Computed values

Calculations on TiSiO4 (Cmmm) with PBEsol+U yield a calculated band gap of 1.29 eV.

With PBE+D3(BJ), we obtain for Al8Te2Se3S3 (#156) a calculated band gap of 0.58 eV.

With PBE0@PBE, we obtain for ordered W0.75Mo0.25Se3 (#75) (2 GPa) a calculated band gap of 1.37 eV.

With DFT-PBEsol, we obtain for In4PAs2Sb (#8) (-2.25% (001) biaxial strain) a calculated band gap of 0.00 eV.

Calculations on W2Mo2SSe7 (P3m1) with PBE0@PBE yield a calculated band gap of 1.74 eV.

Calculations on GeSc2Se2Te2 (#1) with DFT-PBE yield a calculated band gap of 0.00 eV.

Calculations on InBNAs (#160) with DFT-r2SCAN yield a calculated band gap of 0.00 eV.

Calculations on A15 V3Pb (Pm-3n) (+0.8% uniaxial strain along [111]) with DFT-PBE yield a calculated band gap of 0.00 eV. Measurements on unstrained V3Pb (A15, Pm-3n) find a band gap of 0 eV (a metal, no gap).

With DFT-PBEsol, we obtain for cubic perovskite CaMoO3 (2 GPa) a calculated band gap of 0.00 eV.

With DFT-HSE06, we obtain for Ba2ZrTiO6 (#38) (+1.5% (001) biaxial strain) a calculated band gap of 4.29 eV. As measured, unstrained Ba2ZrTiO6 (alloy, Pm-3m) has a band gap of 3.3 eV (diffuse reflectance).

With DFT-PBEsol, we obtain for Al3GaN4 (Pm-3m) (at 3 GPa) a calculated band gap of 1.87 eV. In experiments on Al0.75Ga0.25N (alloy, wurtzite, P63mc), the band gap is 5.25 eV (film, 300 K, deep-UV photoluminescence).

With vdW-DF-cx, we obtain for NbSe2F (Amm2) a calculated band gap of 0.00 eV.

Calculations on Pb3SSe2 (C2/m) with r²SCAN+rVV10 yield a calculated band gap of 0.56 eV.

Calculations on Cu3TeS3Cl (#160) (+2% (0001) biaxial strain) with B3PW91 yield a calculated band gap of 1.63 eV.

With r²SCAN+rVV10, we obtain for BiAlO3 (#156) a calculated band gap of 1.60 eV.

Calculations on Cu2GaAlO4 (#164) (+2% (0001) biaxial strain) with PBE0 yield a calculated band gap of 3.32 eV. Experiment gives unstrained CuAl0.5Ga0.5O2 (alloy, R-3m) a band gap of 2.84 eV (optical absorption).